Simulation summary

| Crystal | Space group | System | experimental value | Method | Remark | Result |
|---|---|---|---|---|---|---|
| MoVSb₄ | Cm, #8 | substitutional Re on the Mo site, 1 out of 6 | - | hybrid DFT (HSE06) | - | density of electronic states g(E) within roughly 0.4 eV on either side of the Fermi level 0.312 states/eV per atom |
| anti-CdI2-type ditantalum carbide | - | - | volume = 13.77 Å³/atom (293 K, diffraction) | PET-MAD-S 1.6 (machine-learned potential) | - | volume per atom 14 Å³/atom |
| CuSrO₂ | Cmcm, #63 | substitutional Pt on the Cu site, 1 out of 8 | - | r2SCAN+SOC | - | density of electronic states g(E) within roughly 0.4 eV on either side of the Fermi level 0.194 states/eV per atom |
| Si₆C | R3m, #160 | neutral Si-on-C antisite (site 1 of 2), Si-rich limit, 42-atom supercell | - | PET-OMat-S (machine-learned potential) | - | formation energy -0.2 eV |
| Sc₃BSn | R3̄m, #166 | substitutional Pb on the Sn site, 1 out of 7 | - | hybrid DFT (HSE06) | doubtful: it includes the strain energy of another functional's geometry | energy of substitution 0.3 eV |
| Y2ScZn | P4mm | neutral Sc vacancy, 32-atom cell, from the pure elements | - | hybrid DFT (HSE06) | doubtful: it includes the strain energy of another functional's geometry | formation energy 2.0 eV |
| PdMoHf₂ | P4/mmm, #123 | (1 1 0) slab, slab thickness = 4.7 Å | - | vdW-DF-cx | doubtful: it includes the strain energy of another functional's geometry | surface energy per unit area 2.4 J/m2 |
| ZrSc₄N₄ | I4/m, #87 | (1 0 0) slab, slab thickness = 10.7 Å | - | DFT (r2SCAN) | - | density of electronic states g(E) within roughly 0.2 eV on either side of the Fermi level 0.368 states/eV per atom |
| ZnCd₇S₈ | Imm2, #44 | neutral Cd monovacancy (site 2 of 4), vs. pure elements, 32 atoms/cell | - | DFT (r2SCAN) | - | formation energy 3.0 eV |
| RhTi₂N | R3̄m, #166 | (112̄0) slab, slab thickness = 8.7 Å | - | HISS | - | E_vac − E_F 3.5 eV |
| GaIn₅P₅Sb | Pmm2, #25 | substitutional Si on the P site (site 3 of 5), 1 out of 20 | - | DFT (r2SCAN) | - | a-axis length 4.207 Å; lattice constant b 4.149 Å; c-axis length 18.05 Å; mean distance between the dopant and its 4 nearest neighbours 2.543 Å; change in average atomic volume 0.262 % |
| SnZrS₃Se | Pmn2₁, #31 | neutral interstitial Zr, cell size N_atoms = 24 | - | rVV10 | - | theoretical energy of the lowest unoccupied state relative to the highest occupied state 0.000 eV |